{"formula": "X2-Y2SiO5", "sg": "C2/c", "xc": "r2SCAN", "calculated electronic band gap [eV]": 5.46, "lab value": "optical gap 6.69 eV (8 K)"}
{"formula": "(CH4)(S8)2", "sg": "P-4", "xc": "HSE06", "calculated electronic band gap [eV]": 3.34}
{"formula": "BeAl2SiN4", "sg": "Pc", "xc": "HSE06", "calculated electronic band gap [eV]": 6.43}
{"formula": "CsBe6Si9P15", "sg": "Cm", "xc": "HSE06", "calculated electronic band gap [eV]": 0.84}
{"formula": "argutite (GeO2)", "xc": "DD-r2SCANH with spin-orbit coupling", "calculated electronic band gap [eV]": 4.87, "lab value": "band gap 4.6 eV (rutile)"}
{"formula": "PbB2O4", "sg": "Ama2", "xc": "HSE06", "calculated electronic band gap [eV]": 5.51}
{"formula": "IrCd4", "sg": "Im-3m", "xc": "r2SCAN", "calculated electronic band gap [eV]": 0.00}
{"formula": "Mo19FeSi40", "sg": "C222", "xc": "HSE06", "calculated electronic band gap [eV]": 0.00}
{"formula": "Li2SrMo6Se6S2", "sg": "P1", "xc": "r2SCAN+rVV10", "calculated electronic band gap [eV]": 1.38}
{"formula": "AgTaF8", "sg": "Cmcm", "xc": "r2SCAN+rVV10", "calculated electronic band gap [eV]": 1.10}
{"formula": "Bi7Cu8TcO8Se8", "sg": "P4mm", "xc": "HSE06", "calculated electronic band gap [eV]": 1.00}
{"formula": "Cu2SiSe3", "sg": "P1", "xc": "HSE06", "calculated electronic band gap [eV]": 1.31}
{"formula": "Lu2O2Se", "sg": "P63/mmc", "xc": "r2SCAN+rVV10", "calculated electronic band gap [eV]": 2.44}
{"formula": "BaTaO3", "sg": "P63/mmc", "xc": "r2SCAN", "calculated electronic band gap [eV]": 0.00}
{"formula": "Sr4GeSe2", "sg": "I-42d", "xc": "HSE06", "calculated electronic band gap [eV]": 1.32}
{"formula": "Mg4Sc5Hf3N12", "sg": "C2/m", "xc": "r2SCAN", "calculated electronic band gap [eV]": 0.00}
{"formula": "Ga2SbP", "sg": "I-42d", "xc": "DD-r2SCANH with spin-orbit coupling", "calculated electronic band gap [eV]": 1.48}
{"formula": "TlYO3", "sg": "Ibca", "xc": "HSE06", "calculated electronic band gap [eV]": 2.11}
{"formula": "GdSn2TaV8O28", "sg": "P21/c", "xc": "r2SCAN", "calculated electronic band gap [eV]": 2.90}
{"formula": "TaSiAs", "sg": "Pnma", "xc": "r2SCAN", "calculated electronic band gap [eV]": 0.00}
{"formula": "Zn21NiIn2Te24", "sg": "Pm", "xc": "r2SCAN", "calculated electronic band gap [eV]": 0.29}
{"formula": "La2GaN3", "sg": "C2/c", "xc": "HSE06", "calculated electronic band gap [eV]": 2.63}
{"formula": "Ba3PO2N2H", "sg": "C2/c", "xc": "HSE06", "calculated electronic band gap [eV]": 3.66}
{"formula": "InAlSe2", "sg": "C2/c", "xc": "DD-r2SCANH with spin-orbit coupling", "calculated electronic band gap [eV]": 0.77}
{"formula": "NaBiS2", "sg": "Fd-3m", "xc": "HSE06 with spin-orbit coupling", "calculated electronic band gap [eV]": 1.68, "lab value": "NaBiS2 (alloy, Fm-3m): band gap 1.4 eV (nanostructure, optical absorption)"}
{"formula": "Pb2ZnSeF4", "sg": "Imm2", "xc": "r2SCAN", "calculated electronic band gap [eV]": 2.33}
{"formula": "Al8Sn5N8", "sg": "P3m1", "xc": "r2SCAN", "calculated electronic band gap [eV]": 0.00}
{"formula": "Ba2AsF", "sg": "P21/c", "xc": "HSE06+D3", "calculated electronic band gap [eV]": 1.94}
{"formula": "Sr11InSb9", "sg": "Iba2", "xc": "HSE06", "calculated electronic band gap [eV]": 1.40}
{"formula": "Al24SnGe4TcO48", "sg": "C2/m", "xc": "HSE06", "calculated electronic band gap [eV]": 3.03}
{"formula": "RbPb2I2Br3", "sg": "I-42m", "xc": "vdW-DF3-opt2", "calculated electronic band gap [eV]": 2.54}
{"formula": "Ti15Sn4WO40", "sg": "P1", "xc": "r2SCANh", "calculated electronic band gap [eV]": 1.09}